DFT results

TiPd2Te4Se2 in P3m1 by GGA-PBE -> density of states within about 0.2 eV of the Fermi energy 0.510 states/eV per atom
CsCl-type AlPd, (110) face, 8.7 Å film by RPBE -> density of states within about 0.2 eV of the Fermi energy 0.411 states/eV per atom
Ga3Zr in No. 139 by r²SCAN -> density of states within about 0.2 eV of the Fermi energy 0.268 states/eV per atom, Fermi velocity averaged over the Fermi surface 7.796 10⁵ m/s
CSi7 in No. 160, (11-20) face, 7.3 Å film by GGA-PBEsol -> density of states within about 0.2 eV of the Fermi energy 0.242 states/eV per atom
AgTi in No. 129, (100) face, 8.5 Å film by r²SCAN -> density of states within about 0.2 eV of the Fermi energy 0.773 states/eV per atom
FeCl2 in No. 166, two-dimensional (2D) nanosheet, 3 layers by GGA-PBE -> density of states within about 0.2 eV of the Fermi energy 0.745 states/eV per atom, electron spin polarization in an energy window around EF -100 %, maximum spin magnetic moment on a single atom 3.434 Bohr magnetons
MoTi3CN in No. 44, (010) face, 6.3 Å film by GGA-PBEsol -> density of states within about 0.2 eV of the Fermi energy 0.632 states/eV per atom
CuFe in No. 123 by GGA-PBE -> density of states within about 0.2 eV of the Fermi energy 0.865 states/eV per atom, Fermi velocity averaged over the Fermi surface 3.764 10⁵ m/s, electron spin polarization in an energy window around EF -65.81 %, maximum spin magnetic moment on a single atom 2.744 Bohr magnetons; vs measured: Fe0.5Cu0.5 (alloy, Fm-3m): ordered moment = 2.35 μB (for Fe, low-temperature saturation magnetization)
bcc Fe by WC -> density of states within about 0.2 eV of the Fermi energy 0.969 states/eV per atom, Fermi velocity averaged over the Fermi surface 4.030 10⁵ m/s, electron spin polarization in an energy window around EF 46.40 %, maximum spin magnetic moment on a single atom 2.188 Bohr magnetons; vs measured: ordered moment = 2.2 μB (for Fe, polarized neutron diffraction)
3R-Nb2CS2, two-dimensional (2D) nanosheet, 3 layers by LDA -> density of states within about 0.2 eV of the Fermi energy 0.300 states/eV per atom
AuLa, (110) thin film, about 10 Å thick by PBEsol+SOC -> density of states within about 0.2 eV of the Fermi energy 0.921 states/eV per atom
BiIn in No. 129, (001) face, 10.0 Å film by LDA (remark: doubtful) -> density of states within about 0.2 eV of the Fermi energy 0.354 states/eV per atom
β-Sn in I41/amd, (110) surface, 4.1 Å film by LDA (VWN) (remark: doubtful) -> density of states within about 0.2 eV of the Fermi energy 0.551 states/eV per atom
Ni2KSe2 in No. 139, (101) face, 3.7 Å film by r²SCAN -> density of states within about 0.2 eV of the Fermi energy 0.804 states/eV per atom
Ga-I, (010) face, 15.3 Å film by LDA -> density of states within about 0.2 eV of the Fermi energy 0.548 states/eV per atom
VS2 in P-3m1, sheet, 1 layer by PBE+D3(BJ) -> density of states within about 0.2 eV of the Fermi energy 0.791 states/eV per atom
orthorhombic SnAg3, (100) face, 9.8 Å film by r2SCAN+rVV10 -> density of states within about 0.2 eV of the Fermi energy 0.252 states/eV per atom
SnC in Fm-3m, (001) surface, 11.9 Å film by LDA (remark: doubtful) -> density of states within about 0.2 eV of the Fermi energy 0.379 states/eV per atom
IrMn3 in No. 194, (10-10) face, 8.8 Å film by LDA (remark: doubtful) -> density of states within about 0.2 eV of the Fermi energy 0.978 states/eV per atom
ZrHf2CN2 in No. 44, (010) face, 6.8 Å film by GGA-PBE -> density of states within about 0.2 eV of the Fermi energy 0.245 states/eV per atom
Ni4Mo in No. 87, (110) face, 12.2 Å film by vdW-DF2 -> density of states within about 0.2 eV of the Fermi energy 1.241 states/eV per atom
α-TiCl3, two-dimensional (2D) nanosheet, 2 layers by optB86b-vdW -> density of states within about 0.2 eV of the Fermi energy 0.681 states/eV per atom, electron spin polarization in an energy window around EF 99.92 %, maximum spin magnetic moment on a single atom 0.834 Bohr magnetons
Ca2Au2Pb in P4/mbm, (100) surface, 3.9 Å film by LDA (remark: doubtful) -> density of states within about 0.2 eV of the Fermi energy 0.589 states/eV per atom
Pd3Co4 in No. 12 by GGA-PBEsol -> density of states within about 0.2 eV of the Fermi energy 0.926 states/eV per atom, electron spin polarization in an energy window around EF -68.90 %, maximum spin magnetic moment on a single atom 1.851 Bohr magnetons